First-principles data

formula  space group  case  method  remark  volume [Å^3/atom]  lab value
Pb7SSe3Te3  Cm  -  PBEsol  -  30.2  -
monoclinic gallium sesquioxide  Cc, No. 9  -  PBE  -  14.0  Ga2O3 (C2/m): volume = 10.44 Å³/atom (273 K, diffraction)
orthorhombic Mg2 O5 Sn3  Imm2, No. 44  -  SevenNet-0 (machine-learned potential)  -  17.4  -
Ba8As4OH2  I4/mmm  -  PBEsol  doubtful  29.7  -
rhombohedral Ga1 N5 Sc3 Y1  R3m, No. 160  -  LDA  -  11.1  -
HfO2  P42/nmc  +0.8% biaxial strain in the (001) plane  SevenNet-l3i5 (machine-learned potential)  -  11.4  unstrained HfO2 (P21/c): volume = 11.53 Å³/atom (diffraction)
FeCo3  Pm-3m  -  revPBE  -  11.4  -
Hf2V2CN3  C2/m  -  PBE  -  10.4  -
La2ScAl3O9  Cmmm  -  MACE-MPA-0+D3(BJ) (machine-learned potential)  -  10.4  -
tetragonal barium ferroniobate  P4/mmm, No. 123  -3% (110) biaxial strain  PET-OMat-S (machine-learned potential)  not the ground state  13.4  -
monoclinic Ge3 O8 Si1  C2, No. 5  -1% (001) biaxial strain  r²SCAN  -  14.3  -
tetragonal hafnium zirconate  P-4m2, No. 115  -  r²SCAN  -  11.1  -
rhombohedral As1 Ga1 In1 Sb1  R3m, No. 160  -  PET-OMat-S (machine-learned potential)  -  30.2  -
LiAgFeTe2  C2/m  -  MACE-MPA-0 (machine-learned potential)  not the ground state  26.5  -
tetragonal Sc2 Se4 Sn1  I-4m2, No. 119  -  r²SCAN  -  25.4  -
cubic tungsten dinitride  Fd-3m, No. 227  -  PET-MAD-S 1.6 (machine-learned potential)  -  25.8  WN2 (R-3m): volume = 13.18 Å³/atom (diffraction)
orthorhombic Ge2 O8 Si1 Sn1  Pmmm, No. 47  -  rigid-ion Morse (force field)  -  9.7  -
LaSc2AlO6  R32  -  PBE  -  12.6  -
FeCoPdNi  Pmmm  -  PBEsol  -  11.8  -
trigonal Ag2 O4 Pb1 Ti1  P-3m1, No. 164  under 4 GPa pressure  r²SCAN  -  14.4  -
hexagonal As4 Si3  P6_3/m, No. 176  -  PBEsol  -  24.5  -
AuCuSn2  Pmma  -  SevenNet-0 (machine-learned potential)  -  21.6  -
trigonal Al2 As1 P1  P3m1, No. 156  uniaxial strain ∥ [11-20]: +0.5%  r²SCAN  -  21.8  -
trigonal S2 Se1 Zn3  P3m1, No. 156  +4.5% (0001) biaxial strain  PET-OMAD-S (machine-learned potential)  -  21.5  -